Computed values

formula	space group	system	lab value	theory	remark	result
TaMoSe3Te	P3m1	-	-	PET-MAD-S 1.6 (machine-learned potential)	doubtful: it includes the strain energy of another functional's geometry	ΔH$_f$ -0.66 eV per atom
Al-Rh-Co compound AlRhCo$_2$	R-3m, #166	-	-	MACE-MPA-0 (machine-learned potential)	-	ΔH$_f$ -0.07 eV per atom
ordered Mg$_{0.375}$Cd$_{0.375}$Zn$_{0.25}$O	Pmm2, #25	(001) biaxial strain, ε$_∥$ = +3%, ε$_⊥$ = 0	-	MACE-MPA-0 (machine-learned potential)	-	E$_{strain}$ 18.15 meV atom⁻¹; average in-plane normal stress (+ tensile, − compressive) 7.958 GPa
rock-salt PbSe	Fm-3m	-	volume 28.45 Å³/atom (120 K, diffraction)	GFN1-xTB (tight binding)	-	mean atomic volume 26.0 Å^3/atom
ordered Ge$_{0.2}$Si$_{0.8}$C	Cm, #8	-	-	PET-MAD-S 1.6 (machine-learned potential)	-	mean atomic volume 10.7 Å^3/atom
WSnS$_3$Se	P3m1, #156	under biaxial strain of +1% in the (0001) plane	-	PBE+D3(BJ)	-	mean atomic volume 20.5 Å^3/atom
ordered Ge$_{0.3}$Si$_{0.7}$	R3m, #160	-	-	PBEsol	-	hole conductivity effective mass (directional harmonic mean) 0.157 m₀
tetragonal BaTiO$_3$	-	2.5 GPa	-	MS2	doubtful	hole conductivity effective mass (directional harmonic mean) 1.186 m₀
ZrSn2S3Se3	Cm	-	-	r²SCAN+rVV10	-	calculated VBM–CBM gap 0.62 eV
HfPtS$_2$Se$_2$	P2/m, #10	-	-	MACE-MPA-0+D3(BJ) (machine-learned potential)	-	mean atomic volume 20.9 Å^3/atom
orthorhombic MgGeN$_2$	-	under biaxial strain of -0.75% in the (001) plane	-	PBEsol	-	maximum distance from N to its first-shell neighbors 2.100 angstrom; relative change in the (001) interplanar spacing 0.480 %
W$_3$S$_4$Se$_2$	-	2D sheet, isotropic in-plane strain of +1.2%	-	GFN1-xTB (tight binding)	-	average electron effective mass 0.40 m₀